Calculated properties

Within PET-OMat-S (machine-learned potential), TaNb3Au8 [Immm] is found to have a K0 of 182 GPa.
Within PBEsol, tetragonal BaCrO4 [I41/amd] is found to have a K0 of 53 GPa. Experiment gives BaCrO4 (Pnma) a bulk modulus of 53 GPa.
tetragonal Mg2HgZn2Se5 [I-4m2] was studied in PET-MAD-S 1.6 (machine-learned potential), where its K0 equals 52 GPa.
Y6AsN2S2 [C2/m] was studied in SevenNet-0 (machine-learned potential), where its K0 equals 78 GPa.
Nb5S2 [I4/mmm] was studied in MACE-MPA-0 (machine-learned potential), where its K0 equals 99 GPa.
Ta4AuC2As [P-6m2] was studied in PET-OMat-S (machine-learned potential), where its K0 equals 206 GPa.
Within PET-OMat-S (machine-learned potential), tetragonal CaRuCoSi2 [I-4m2] is found to have a K0 of 113 GPa.
Within MACE-MPA-0 (machine-learned potential), tetragonal VMnGa [I4mm] is found to have a K0 of 146 GPa.
Y5CN4 [R-3m] was studied in PBEsol, where its K0 equals 162 GPa.
Within PET-MAD-S 1.6 (machine-learned potential), orthorhombic InGaBSb3 [Imm2] is found to have a K0 of 58 GPa.
Within SevenNet-0 (machine-learned potential), rhombohedral ScAl2GaO6 [R3] is found to have a K0 of 205 GPa.
Within PET-OMAD-S (machine-learned potential), monoclinic AlNb2C [Cm] is found to have a K0 of 162 GPa. As measured, AlNb2C (P63/mmc) has a bulk modulus of 165 GPa (polycrystal, ultrasonic speeds of sound).
Within PET-MAD-S 1.6 (machine-learned potential), monoclinic Sn4Hg2Se3Te3 [Pm] is found to have a K0 of 36 GPa.
Within PBEsol, CuHgInTe3 [Cm] is found to have a K0 of 47 GPa.
monoclinic Mg3La2Co2 [C2/m] was studied in MACE-MPA-0 (machine-learned potential), where its K0 equals 45 GPa.
orthorhombic Ba4Ru3O10 [Cmce] was studied in MACE-MPA-0 (machine-learned potential), where its K0 equals 88 GPa. When it is measured, the bulk modulus is 113.3 GPa (X-ray diffraction to 5.4 GPa).
orthorhombic ZrNbFe2AsP [Pmn21] was studied in PET-OMat-S (machine-learned potential), where its K0 equals 201 GPa.
Rb4ZrTiSb4 [I222] was studied in PBEsol, where its K0 equals 17 GPa.
Ga2Al3Sb4P [Cm] was studied in MACE-MPA-0 (machine-learned potential), where its K0 equals 55 GPa.
orthorhombic CaInClBr2 [Cmcm] was studied in PET-OMAD-S (machine-learned potential), where its K0 equals 23 GPa.
orthorhombic La2Ir2Ni [Immm] was studied in MACE-MPA-0 (machine-learned potential), where its K0 equals 106 GPa.
monoclinic Pd5PtCu4 [P2/m] was studied in EAM (force field), where its K0 equals 170 GPa.
Within PBEsol, HfTaSi [Ima2] is found to have a K0 of 185 GPa.
tetragonal HfCoPt2 [I4/mmm] was studied in PBEsol, where its K0 equals 233 GPa.